DFT results

Calculations on orthorhombic molybdenum nickel boride with GGA-PBEsol yield a formation energy of -0.5 eV/atom.

Calculations on B20 GeRu with r2SCANh yield a formation energy of -0.4 eV/atom.

Calculations on the Pt-Cu compound Pt₅Cu₂ [C2/c, monoclinic] with r²SCAN yield a formation energy of -0.1 eV/atom.

Calculations on CeBr₂ (cerium bromide) [P6₃/mmc, hexagonal] with r2SCAN+rVV10 yield a formation energy of -2.0 eV/atom.

With r2SCAN-L, we obtain for PdCu6 [R-3m] a formation energy of 0.0 eV/atom.

With r²SCAN, we obtain for BiIn₂O₅ (bismuth indium oxide) [C2/c, monoclinic] a formation energy of -1.5 eV/atom.

With HSE, we obtain for Mg2VO3 [P-3m1] a formation energy of -2.7 eV/atom.

With r²SCAN, we obtain for ZrRhP [Pnma] a formation energy of -1.4 eV/atom.

With r²SCAN, we obtain for Y₁₂Ni₆Sb (yttrium nickel antimonide) [Im3̄, cubic] a formation energy of -0.4 eV/atom.

Calculations on the Ba-Pt-Tl compound Ba₃Pt₈Tl [R3m, rhombohedral] with GGA-PBEsol yield a formation energy of -0.6 eV/atom.

Calculations on Si2(CN2)N2 [Aea2] with HSE yield a formation energy of -0.7 eV/atom.

With r²SCAN, we obtain for La₃Ir₂O₁₀ (lanthanum iridium oxide) [C2/m, monoclinic] a formation energy of -2.3 eV/atom.

Calculations on PdCrTiO6 [P42nm] with r2SCAN+U yield a formation energy of -1.9 eV/atom.

With r²SCAN, we obtain for KScO₂ (potassium scandium oxide) [R3̄m, rhombohedral] a formation energy of -3.0 eV/atom.

Calculations on MoN16S15F48 [Cm] with HSE06+D3 yield a formation energy of -0.9 eV/atom.

Calculations on the Hf-Co-Al compound Hf₂CoAl₃ [P6₃/mmc, hexagonal] with r²SCAN yield a formation energy of -0.5 eV/atom.

With r2SCAN+U, we obtain for Mg₈V₅O₁₆ (magnesium vanadium oxide) [P1̄, triclinic] a formation energy of -2.8 eV/atom.

Calculations on the Dy-Cu-Pb compound DyCuPb [P6₃mc, hexagonal] with r²SCAN yield a formation energy of -0.5 eV/atom.

Calculations on Ca3Pd4As4 [Immm] with r²SCAN yield a formation energy of -0.9 eV/atom.

With r²SCAN, we obtain for I₁₆O₈₀Pr₁₅Sc [C2, monoclinic] a formation energy of -1.5 eV/atom.

Calculations on CoPt3Si4 [P21/m] (no spin) with r²SCAN yield a formation energy of -0.6 eV/atom.

Calculations on AsNTi₃ [Cmcm, orthorhombic] with GGA-PBEsol yield a formation energy of -1.4 eV/atom.

With r2SCAN+rVV10, we obtain for YInSe2 [R-3m] a formation energy of -1.5 eV/atom.

With r²SCAN, we obtain for the Sr-Al compound Sr₃Al₈ [Immm, orthorhombic] a formation energy of -0.3 eV/atom.

Calculations on Co₅O₈ (cobalt oxide) [F4̄3m, cubic] with r²SCAN yield a formation energy of -1.2 eV/atom.

Calculations on the Sc-Ni-Cu compound Sc₂Ni₂Cu [Immm, orthorhombic] with r²SCAN yield a formation energy of -0.4 eV/atom.

In the lab, BiSe (P-3m1) shows a formation enthalpy of -48.1 kJ/mol (298.15 K, direct synthesis calorimetry). With rev-vdW-DF2, we obtain for nevskite (bismuth monoselenide) a formation energy of -0.3 eV/atom.

Calculations on Ca7Ni12MnO32 [Cm] with r2SCAN+U yield a formation energy of -1.5 eV/atom.

In experiments on Nb5Ga3 (I4/mcm), the formation enthalpy is -212 kJ/mol (powder, high-temperature direct synthesis calorimetry). Calculations on the Nb-Ga compound Nb₅Ga₃ [I4/mcm, tetragonal] with r²SCAN yield a formation energy of -0.4 eV/atom.

With r²SCAN, we obtain for the Tm-Mg-Al compound Tm₃Mg₂Al [P3̄m1, trigonal] a formation energy of -0.2 eV/atom.

Calculations on TiV [P21/m] with r²SCAN yield a formation energy of 0.0 eV/atom.

Calculations on MnFe₂Ge₃ (manganese iron germanide) [Cmmm, orthorhombic] with r²SCAN yield a formation energy of 0.0 eV/atom.